Simulation summary

SrTi(BO3)2 (space group R-3) / r2SCAN+rVV10 / V/N 11.1 Å3/atom
IrTe2 (space group P-3m1) / r2SCAN+D4 / V/N 24.4 Å3/atom; vs expt.: IrTe2 (C2): volume 23.77 Å³/atom (100 K, diffraction)
ZrGa2 (space group Cmmm) / r2SCAN / V/N 17.7 Å3/atom; vs expt.: volume 17.69 Å³/atom (diffraction)
Rh4Zr3Te4 (space group I-42m) / r2SCAN / V/N 22.5 Å3/atom
SrPd3Be2 (space group P6/mmm) / r2SCAN / V/N 15.7 Å3/atom
TiTe2 (space group P63mc) / r2SCAN+rVV10 / V/N 27.8 Å3/atom; vs expt.: TiTe2 (P-3m1): volume 26.76 Å³/atom (diffraction)
Nd2MgPd2 (space group P4/mbm) / r2SCAN / V/N 23.9 Å3/atom
Mg3ZnO4 (space group I4/mmm) / r2SCAN+rVV10 / V/N 9.3 Å3/atom
AuO2 (space group P42/mnm) / r2SCAN+rVV10 / V/N 11.7 Å3/atom
B2SO6 (space group P21/c) / r2SCAN / V/N 11.3 Å3/atom
Zn2Ti4N3 (space group P-3m1) / r2SCAN / V/N 11.6 Å3/atom
Ir2Ga2Ge (space group Pbcn) / r2SCAN / V/N 15.4 Å3/atom
Na2Ni2Mo3O12 (space group P212121) / r2SCAN+U / V/N 13.3 Å3/atom
columbite-type MgV2O6 (space group Pbcn) / r2SCAN / V/N 10.1 Å3/atom; vs expt.: MgV2O6 (C2/m): volume 11.28 Å³/atom (diffraction)
Ni3Ge3V2O12 (space group I212121) / r2SCAN+U / V/N 10.4 Å3/atom
Fe13O20 (space group P21/c) / r2SCAN+U / V/N 10.1 Å3/atom
LaMg2Ru3Si3 (space group P4/nmm) / r2SCAN / V/N 18.5 Å3/atom
monoclinic ZnSiO3 pyroxene / r2SCAN / V/N 11.1 Å3/atom; vs expt.: volume 11.05 Å³/atom (diffraction)
Ir3CdSn4 (space group Pmn21) / LDA / V/N 19.9 Å3/atom
ordered In0.25Ga0.75Te (space group I422) / r2SCAN+rVV10 / V/N 28.8 Å3/atom
KLi2Sr4Si2Cl3 (space group R-3m) / HSEsol / V/N 27.2 Å3/atom
Na26Li2Mg24RhBi25 (space group P4) / r2SCAN+rVV10 / V/N 28.0 Å3/atom
ZrIrAs (space group Pnma) / r2SCAN / V/N 16.6 Å3/atom
T′-La2CuO4 (space group I4/mmm) / r2SCAN+U+rVV10 / V/N 14.2 Å3/atom; vs expt.: La2CuO4 (Cmce): volume 13.58 Å³/atom (diffraction)
Fe3Al2N3 (space group P-3m1) / r2SCAN / V/N 10.6 Å3/atom
PbBi3Ge5O14(AsO4) (space group P1) / r2SCANh / V/N 15.2 Å3/atom
CsNbTe3 (space group C2221) / r2SCAN+rVV10 / V/N 35.5 Å3/atom
AsTe2 (space group C2) / r2SCAN+rVV10 / V/N 31.9 Å3/atom
NaAg3O4 (space group P21/c) / r2SCAN / V/N 13.2 Å3/atom
La11LuRu36Si23C (space group Amm2) / r2SCAN / V/N 16.5 Å3/atom
Sr4LaBiTe4 (space group I4/m) / r2SCAN+rVV10 / V/N 37.0 Å3/atom
Mn4Al5Pb (space group P4/nmm) / r2SCAN / V/N 16.4 Å3/atom